PBE+D3 run on thortveitite-type Mn2O7P2 (remark: D3 may have made this false) finished: theoretical direct band gap = 2.50 eV
PBEsol run on β-SrCN2 (R-3m) finished: formation energy = -0.9 eV atom⁻¹; vs measured: SrCN2 (phase not stated): formation enthalpy = -72.5 kcal/mol (298 K)
vdW-DF-cx run on ClInS4Sb2 (C2/m) finished: atomic volume = 24 Å^3/atom; vs measured: volume = 24.32 Å³/atom (293 K, diffraction)
revPBE run on perovskite F3MnRb (Pm-3m) (remark: in its own antiferromagnetic order) finished: magnetization M = 0.0 Bohr magnetons per atom
r²SCAN+rVV10 run on delafossite CuInO2 (R-3m) finished: formation energy = -1.4 eV atom⁻¹
r2SCAN run on AlB2-type HfB2 (P6/mmm) finished: formation energy = -1.1 eV atom⁻¹; vs measured: formation enthalpy = -1.16 eV/atom (298 K)
BLYP run on B3Ca4LaO10 (Cm) finished: elastic constant C33 = 145 GPa, elastic constant C44 = 32.2 GPa, elastic constant C66 = 38.2 GPa
LAK run on cubic Laves phase V2Zr (remark: in its own antiferromagnetic order) finished: magnetization M = 0.0 Bohr magnetons per atom